Simulation summary

Crystal & Space group & Case & Functional & Result & expt. \\
\hline
NbMn & Pm-3m, cubic & double counting: fixed, bands: r2scan, kelvin: 600 & r2SCAN+DMFT at 600 K with a fixed double counting, paramagnetic & band gap of the paramagnetic state from DMFT 0.0 eV; correlation-induced mass enhancement calculated with DMFT 1.16; DMFT-calculated electronic heat capacity coefficient per f.u. 1.7 mJ/(mol K²); largest long-lived local moment of the paramagnet along a single axis from dynamical mean-field theory 0.07 Bohr magnetons; largest equal-time local moment ⟨m_z²⟩^(1/2) from dynamical mean-field theory (DMFT) 1.72 Bohr magnetons & - \\
MnV₅N₃ & Cm, monoclinic & double counting: following, bands: pbesol, kelvin: 600 & PBEsol+DMFT at 600 K, paramagnetic & band gap of the paramagnetic state from DMFT 0.0 eV; DMFT persistent local moment 1.95 Bohr magnetons; DMFT local moment μ_loc (instantaneous) 2.71 Bohr magnetons & - \\
NaYFe2C4 & Amm2 & double counting: fixed, bands: r2scan, kelvin: 600 & r2SCAN+DMFT at 600 K with a fixed double counting, paramagnetic & band gap of the paramagnetic state from DMFT 0.0 eV; largest long-lived local moment of the paramagnet along a single axis from dynamical mean-field theory 1.10 Bohr magnetons; largest equal-time local moment ⟨m_z²⟩^(1/2) from dynamical mean-field theory (DMFT) 2.01 Bohr magnetons & - \\
Mn₃Pd₂ & Immm, orthorhombic & double counting: fixed, kelvin: 600 & r2SCAN+DMFT at 600 K with a fixed double counting, paramagnetic & band gap of the paramagnetic state from DMFT 0.0 eV; largest long-lived local moment of the paramagnet along a single axis from dynamical mean-field theory 3.79 Bohr magnetons; largest equal-time local moment ⟨m_z²⟩^(1/2) from dynamical mean-field theory (DMFT) 3.90 Bohr magnetons & - \\
Ti₃N₂ & R-3c, rhombohedral & - & PBEsol+DMFT at 600 K with a fixed double counting, paramagnetic & band gap of the paramagnetic state from DMFT 0.0 eV; correlation-induced mass enhancement calculated with DMFT 1.18; DMFT-calculated electronic heat capacity coefficient per f.u. 5.6 mJ/(mol K²); largest equal-time local moment ⟨m_z²⟩^(1/2) from dynamical mean-field theory (DMFT) 1.53 Bohr magnetons; largest long-lived local moment of the paramagnet along a single axis from dynamical mean-field theory 0.09 Bohr magnetons & - \\
Fe₅SiB₂ & I4/mcm, tetragonal & - & PBEsol+DMFT at 600 K with a fixed double counting, paramagnetic & band gap of the paramagnetic state from DMFT 0.0 eV; correlation-induced mass enhancement calculated with DMFT 2.56; DMFT-calculated electronic heat capacity coefficient per f.u. 93.7 mJ/(mol K²); largest equal-time local moment ⟨m_z²⟩^(1/2) from dynamical mean-field theory (DMFT) 2.03 Bohr magnetons; largest long-lived local moment of the paramagnet along a single axis from dynamical mean-field theory 1.16 Bohr magnetons & band gap 0 eV (metallic, no gap) \\
Co₂Ni₆Cu₂H₅ & P-3m1, trigonal & double counting: fixed, bands: r2scan, kelvin: 600 & r2SCAN+DMFT at 600 K with a fixed double counting, paramagnetic & band gap of the paramagnetic state from DMFT 0.0 eV; largest long-lived local moment of the paramagnet along a single axis from dynamical mean-field theory 0.94 Bohr magnetons; largest equal-time local moment ⟨m_z²⟩^(1/2) from dynamical mean-field theory (DMFT) 1.66 Bohr magnetons & - \\
Ca7LaCo8N8 & P-4m2 & - & r2SCAN+DMFT at 600 K with a fixed double counting, paramagnetic & band gap of the paramagnetic state from DMFT 0.0 eV; largest equal-time local moment ⟨m_z²⟩^(1/2) from dynamical mean-field theory (DMFT) 1.64 Bohr magnetons; largest long-lived local moment of the paramagnet along a single axis from dynamical mean-field theory 1.06 Bohr magnetons & - \\
VCr2P3 & P63/mcm & double counting: fixed, bands: pbesol, kelvin: 600 & PBEsol+DMFT at 600 K with a fixed double counting, paramagnetic & band gap of the paramagnetic state from DMFT 0.0 eV; largest long-lived local moment of the paramagnet along a single axis from dynamical mean-field theory 2.01 Bohr magnetons; largest equal-time local moment ⟨m_z²⟩^(1/2) from dynamical mean-field theory (DMFT) 2.68 Bohr magnetons & - \\
LaCo₂Cu₃ & P6/mmm, hexagonal & double counting: fixed, bands: pbesol, kelvin: 600 & PBEsol+DMFT at 600 K with a fixed double counting, paramagnetic & band gap of the paramagnetic state from DMFT 0.0 eV; correlation-induced mass enhancement calculated with DMFT 2.29; DMFT-calculated electronic heat capacity coefficient per f.u. 67.0 mJ/(mol K²); largest long-lived local moment of the paramagnet along a single axis from dynamical mean-field theory 0.79 Bohr magnetons; largest equal-time local moment ⟨m_z²⟩^(1/2) from dynamical mean-field theory (DMFT) 1.56 Bohr magnetons & - \\
Nb4SiC3 & P63/mmc & - & PBEsol+DMFT at 600 K with a fixed double counting, paramagnetic & band gap of the paramagnetic state from DMFT 0.0 eV; correlation-induced mass enhancement calculated with DMFT 1.06; DMFT-calculated electronic heat capacity coefficient per f.u. 9.3 mJ/(mol K²); largest equal-time local moment ⟨m_z²⟩^(1/2) from dynamical mean-field theory (DMFT) 1.69 Bohr magnetons; largest long-lived local moment of the paramagnet along a single axis from dynamical mean-field theory 0.07 Bohr magnetons & - \\
CuCo₂Se₂ & P-4m2, tetragonal & double counting: fixed, bands: pbesol, kelvin: 600 & PBEsol+DMFT at 600 K with a fixed double counting, paramagnetic & band gap of the paramagnetic state from DMFT 0.0 eV; correlation-induced mass enhancement calculated with DMFT 3.17; DMFT-calculated electronic heat capacity coefficient per f.u. 61.9 mJ/(mol K²); largest long-lived local moment of the paramagnet along a single axis from dynamical mean-field theory 1.28 Bohr magnetons; largest equal-time local moment ⟨m_z²⟩^(1/2) from dynamical mean-field theory (DMFT) 1.78 Bohr magnetons & - \\
Na2CoSn5 & I-42d & double counting: fixed, bands: pbesol, kelvin: 600 & PBEsol+DMFT at 600 K with a fixed double counting, paramagnetic & band gap of the paramagnetic state from DMFT 0.0 eV; correlation-induced mass enhancement calculated with DMFT 4.49; DMFT-calculated electronic heat capacity coefficient per f.u. 82.0 mJ/(mol K²); largest long-lived local moment of the paramagnet along a single axis from dynamical mean-field theory 1.08 Bohr magnetons; largest equal-time local moment ⟨m_z²⟩^(1/2) from dynamical mean-field theory (DMFT) 1.52 Bohr magnetons & - \\
Y₂Co₃Zn₁₄ & R-3m, rhombohedral & double counting: fixed, kelvin: 600 & PBEsol+DMFT at 600 K with a fixed double counting, paramagnetic & band gap of the paramagnetic state from DMFT 0.0 eV; correlation-induced mass enhancement calculated with DMFT 1.30; DMFT-calculated electronic heat capacity coefficient per f.u. 35.1 mJ/(mol K²); largest long-lived local moment of the paramagnet along a single axis from dynamical mean-field theory 0.30 Bohr magnetons; largest equal-time local moment ⟨m_z²⟩^(1/2) from dynamical mean-field theory (DMFT) 1.35 Bohr magnetons & - \\
V₃Co₃GaGe₂ & P-62m, hexagonal & double counting: fixed, bands: pbesol, kelvin: 600 & PBEsol+DMFT at 600 K with a fixed double counting, paramagnetic & band gap of the paramagnetic state from DMFT 0.0 eV; correlation-induced mass enhancement calculated with DMFT 1.90; DMFT-calculated electronic heat capacity coefficient per f.u. 78.3 mJ/(mol K²); largest long-lived local moment of the paramagnet along a single axis from dynamical mean-field theory 0.64 Bohr magnetons; largest equal-time local moment ⟨m_z²⟩^(1/2) from dynamical mean-field theory (DMFT) 2.03 Bohr magnetons & - \\
Mn₂CuAl₃ & C2/m, monoclinic & double counting: fixed, bands: r2scan, kelvin: 600 & r2SCAN+DMFT at 600 K with a fixed double counting, paramagnetic & band gap of the paramagnetic state from DMFT 0.0 eV; largest long-lived local moment of the paramagnet along a single axis from dynamical mean-field theory 1.98 Bohr magnetons; largest equal-time local moment ⟨m_z²⟩^(1/2) from dynamical mean-field theory (DMFT) 2.59 Bohr magnetons & - \\
ThFe₂GeC & P6₃/mmc, hexagonal & - & PBEsol+DMFT at 600 K with a fixed double counting, paramagnetic & band gap of the paramagnetic state from DMFT 0.0 eV; correlation-induced mass enhancement calculated with DMFT 1.70; DMFT-calculated electronic heat capacity coefficient per f.u. 18.2 mJ/(mol K²); largest equal-time local moment ⟨m_z²⟩^(1/2) from dynamical mean-field theory (DMFT) 1.96 Bohr magnetons; largest long-lived local moment of the paramagnet along a single axis from dynamical mean-field theory 0.60 Bohr magnetons & - \\
MgNiTi₄N₆ & P2₁/m, monoclinic & double counting: fixed, bands: pbesol, kelvin: 600 & PBEsol+DMFT at 600 K with a fixed double counting, paramagnetic & band gap of the paramagnetic state from DMFT 0.0 eV; correlation-induced mass enhancement calculated with DMFT 2.48; DMFT-calculated electronic heat capacity coefficient per f.u. 43.1 mJ/(mol K²); largest long-lived local moment of the paramagnet along a single axis from dynamical mean-field theory 0.56 Bohr magnetons; largest equal-time local moment ⟨m_z²⟩^(1/2) from dynamical mean-field theory (DMFT) 1.38 Bohr magnetons & - \\
Mg₇Sc₅Ti₆S₂₄ & P-3m1, trigonal & double counting: fixed, bands: r2scan, kelvin: 300 & r2SCAN+DMFT at 300 K with a fixed double counting, paramagnetic & band gap of the paramagnetic state from DMFT 0.0 eV; largest long-lived local moment of the paramagnet along a single axis from dynamical mean-field theory 0.42 Bohr magnetons; largest equal-time local moment ⟨m_z²⟩^(1/2) from dynamical mean-field theory (DMFT) 1.47 Bohr magnetons & - \\
VPdAu₃ & Cm, monoclinic & double counting: fixed, bands: r2scan, kelvin: 600 & r2SCAN+DMFT at 600 K with a fixed double counting, paramagnetic & band gap of the paramagnetic state from DMFT 0.0 eV; largest long-lived local moment of the paramagnet along a single axis from dynamical mean-field theory 2.10 Bohr magnetons; largest equal-time local moment ⟨m_z²⟩^(1/2) from dynamical mean-field theory (DMFT) 2.67 Bohr magnetons & - \\
Ti2Fe3Si & P63/mmc & double counting: fixed, bands: pbesol, kelvin: 600 & PBEsol+DMFT at 600 K with a fixed double counting, paramagnetic & band gap of the paramagnetic state from DMFT 0.0 eV; correlation-induced mass enhancement calculated with DMFT 2.26; DMFT-calculated electronic heat capacity coefficient per f.u. 80.6 mJ/(mol K²); largest long-lived local moment of the paramagnet along a single axis from dynamical mean-field theory 0.91 Bohr magnetons; largest equal-time local moment ⟨m_z²⟩^(1/2) from dynamical mean-field theory (DMFT) 1.94 Bohr magnetons & - \\
Co₃Ni₄ & I4/mmm, tetragonal & double counting: fixed, bands: r2scan, kelvin: 600 & r2SCAN+DMFT at 600 K with a fixed double counting, paramagnetic & band gap of the paramagnetic state from DMFT 0.0 eV; largest long-lived local moment of the paramagnet along a single axis from dynamical mean-field theory 0.86 Bohr magnetons; largest equal-time local moment ⟨m_z²⟩^(1/2) from dynamical mean-field theory (DMFT) 1.60 Bohr magnetons & - \\
LaTiN₂ & P4/nmm, tetragonal & double counting: fixed, bands: r2scan, kelvin: 600 & r2SCAN+DMFT at 600 K with a fixed double counting, paramagnetic & band gap of the paramagnetic state from DMFT 0.0 eV; correlation-induced mass enhancement calculated with DMFT 1.05; largest long-lived local moment of the paramagnet along a single axis from dynamical mean-field theory 0.07 Bohr magnetons; largest equal-time local moment ⟨m_z²⟩^(1/2) from dynamical mean-field theory (DMFT) 1.38 Bohr magnetons & - \\
CrMn₃Al₂B₄ & Pmm2, orthorhombic & double counting: fixed, bands: pbesol, kelvin: 600 & PBEsol+DMFT at 600 K with a fixed double counting, paramagnetic & band gap of the paramagnetic state from DMFT 0.0 eV; correlation-induced mass enhancement calculated with DMFT 1.61; DMFT-calculated electronic heat capacity coefficient per f.u. 29.9 mJ/(mol K²); largest long-lived local moment of the paramagnet along a single axis from dynamical mean-field theory 0.54 Bohr magnetons; largest equal-time local moment ⟨m_z²⟩^(1/2) from dynamical mean-field theory (DMFT) 1.90 Bohr magnetons & - \\
Fe18Al20Ge & P2/m & double counting: fixed, bands: pbesol, kelvin: 600 & PBEsol+DMFT at 600 K with a fixed double counting, paramagnetic & band gap of the paramagnetic state from DMFT 0.0 eV; correlation-induced mass enhancement calculated with DMFT 2.22; DMFT-calculated electronic heat capacity coefficient per f.u. 290.9 mJ/(mol K²); largest long-lived local moment of the paramagnet along a single axis from dynamical mean-field theory 1.06 Bohr magnetons; largest equal-time local moment ⟨m_z²⟩^(1/2) from dynamical mean-field theory (DMFT) 1.93 Bohr magnetons & - \\
SrVO₃ & P6₃/mmc, hexagonal & double counting: following, bands: r2scan, kelvin: 600 & r2SCAN+DMFT at 600 K, paramagnetic & band gap of the paramagnetic state from DMFT 0.0 eV; largest equal-time local moment ⟨m_z²⟩^(1/2) from dynamical mean-field theory (DMFT) 1.56 Bohr magnetons & - \\
Cu₂NiSnS₄ & Fmm2, orthorhombic & double counting: fixed, bands: r2scan, kelvin: 600 & r2SCAN+DMFT at 600 K with a fixed double counting, paramagnetic & band gap of the paramagnetic state from DMFT 0.0 eV; largest long-lived local moment of the paramagnet along a single axis from dynamical mean-field theory 0.64 Bohr magnetons; largest equal-time local moment ⟨m_z²⟩^(1/2) from dynamical mean-field theory (DMFT) 1.09 Bohr magnetons & Cu2NiSnS4 (phase not stated): optical gap 1.35 eV (direct, Cu-rich and Ni-poor film, Tauc plot) \\
MgCrN₂ & R-3m, rhombohedral & double counting: following, bands: pbesol, kelvin: 600 & PBEsol+DMFT at 600 K, paramagnetic & band gap of the paramagnetic state from DMFT 0.0 eV; correlation-induced mass enhancement calculated with DMFT 2.71; DMFT-calculated electronic heat capacity coefficient per f.u. 8.1 mJ/(mol K²); largest long-lived local moment of the paramagnet along a single axis from dynamical mean-field theory 1.35 Bohr magnetons; largest equal-time local moment ⟨m_z²⟩^(1/2) from dynamical mean-field theory (DMFT) 2.25 Bohr magnetons & - \\
Sr2TiVN4 & P4/nmm & u: 4.0, double counting: following, bands: pbesol, kelvin: 600 & PBEsol+DMFT at 600 K with U = 4 eV, paramagnetic & band gap of the paramagnetic state from DMFT 0.0 eV; correlation-induced mass enhancement calculated with DMFT 3.05; DMFT-calculated electronic heat capacity coefficient per f.u. 22.7 mJ/(mol K²); largest long-lived local moment of the paramagnet along a single axis from dynamical mean-field theory 0.80 Bohr magnetons; largest equal-time local moment ⟨m_z²⟩^(1/2) from dynamical mean-field theory (DMFT) 1.69 Bohr magnetons & - \\
1T-FeTe₂ & - & double counting: fixed, kelvin: 600 & PBEsol+DMFT at 600 K with a fixed double counting, paramagnetic & band gap of the paramagnetic state from DMFT 0.0 eV; correlation-induced mass enhancement calculated with DMFT 3.50; DMFT-calculated electronic heat capacity coefficient per f.u. 44.8 mJ/(mol K²); largest long-lived local moment of the paramagnet along a single axis from dynamical mean-field theory 1.70 Bohr magnetons; largest equal-time local moment ⟨m_z²⟩^(1/2) from dynamical mean-field theory (DMFT) 2.29 Bohr magnetons & FeTe2 (Pnnm): band gap 0.92 eV (thermal gap) \\
Co3Te4 & Fd-3m & double counting: fixed, bands: r2scan, kelvin: 600 & r2SCAN+DMFT at 600 K with a fixed double counting, paramagnetic & band gap of the paramagnetic state from DMFT 0.0 eV; largest long-lived local moment of the paramagnet along a single axis from dynamical mean-field theory 1.14 Bohr magnetons; largest equal-time local moment ⟨m_z²⟩^(1/2) from dynamical mean-field theory (DMFT) 1.68 Bohr magnetons & - \\
hexagonal Mn3Sn & P63/mmc & double counting: fixed, kelvin: 600 & r2SCAN+DMFT at 600 K with a fixed double counting, paramagnetic & band gap of the paramagnetic state from DMFT 0.0 eV; largest long-lived local moment of the paramagnet along a single axis from dynamical mean-field theory 3.30 Bohr magnetons; largest equal-time local moment ⟨m_z²⟩^(1/2) from dynamical mean-field theory (DMFT) 3.54 Bohr magnetons & Mn3Sn (P63/mmc): band gap 0 eV (a metal, no gap) \\